| formula | space group | functional | energy of formation [eV/atom] | experiment |
|---|---|---|---|---|
| Li$_{5}$Fe$_{3}$O$_{8}$ | No. 22 | r2SCAN+U | -1.86 | - |
| Y$_{2}$ZnMnO$_{6}$ | No. 14 | r2SCAN+U | -2.94 | - |
| tridymite-type aluminium orthophosphate | No. 186 | DFT (r2SCAN) | -2.84 | AlPO4 (P3221): formation enthalpy -2.995 eV/atom (298.15 K, HF solution calorimetry of Juza et al.) |
| CeHfF$_{7}$ | No. 4 | DFT (r2SCAN) | -4.21 | - |
| Li$_{3}$V$_{7}$O$_{10}$ | No. 1 | r2SCAN+U | -2.35 | - |
| disilver sulfide | No. 19 | r2SCANh | -0.13 | Ag2S (α): formation enthalpy -32.6 kJ/mol, or -0.113 eV/atom (298.15 K) |
| Cs$_{2}$CoSe$_{2}$ | No. 72 | r2SCAN+rVV10 | -1.02 | - |
| KScTa$_{2}$O$_{7}$ | No. 119 | hybrid DFT (HSE06) | -3.03 | - |
| barium monoferrite (BaFe2S4) | I4/m | r2SCAN+rVV10 | -1.17 | - |
| NaNO3 | Fdd2 | DFT (r2SCAN) | -0.98 | NaNO3 (R-3c): formation enthalpy -468 kJ/mol, or -0.9701 eV/atom (298 K) |
| Li$_{3}$MnCl$_{6}$ | No. 5 | r2SCAN+U | -1.70 | - |
| Cr(NH$_{2}$)$_{3}$ | No. 176 | r2SCAN+rVV10 | -0.46 | - |
| Fr2NaSbCl6 | No. 225 | HSEsol | -1.64 | - |
| K$_{2}$Cd$_{3}$Te$_{4}$ | No. 134 | r2SCAN+rVV10 | -0.77 | - |
| YPtZn$_{2}$ | No. 63 | DFT (r2SCAN) | -0.79 | - |
| Sr$_{2}$Bi$_{2}$O$_{3}$S$_{2}$ | No. 5 | DFT (r2SCAN) | -1.82 | - |
| BaCoO2 | Cmce | DFT (r2SCAN) | -1.98 | - |
| Mn$_{4}$PtGa$_{3}$ | No. 123 | DFT (r2SCAN) | -0.40 | - |
| barium titanium trisulfide | No. 194 | DFT (r2SCAN) | -1.93 | - |
| RbLiLu2O4 | R-3m | r2SCANh | -3.02 | - |
| SiCl$_{3}$ | No. 12 | r2SCAN+D4 | -1.37 | - |
| AgSn$_{2}$SbTe$_{4}$ | No. 123 | r2SCAN+rVV10 | -0.15 | - |
| TiNbAlB$_{6}$ | No. 187 | DFT (r2SCAN) | -0.63 | - |
| ZnCr$_{2}$TeSe$_{3}$ | No. 166 | DFT-PBEsol | -0.43 | - |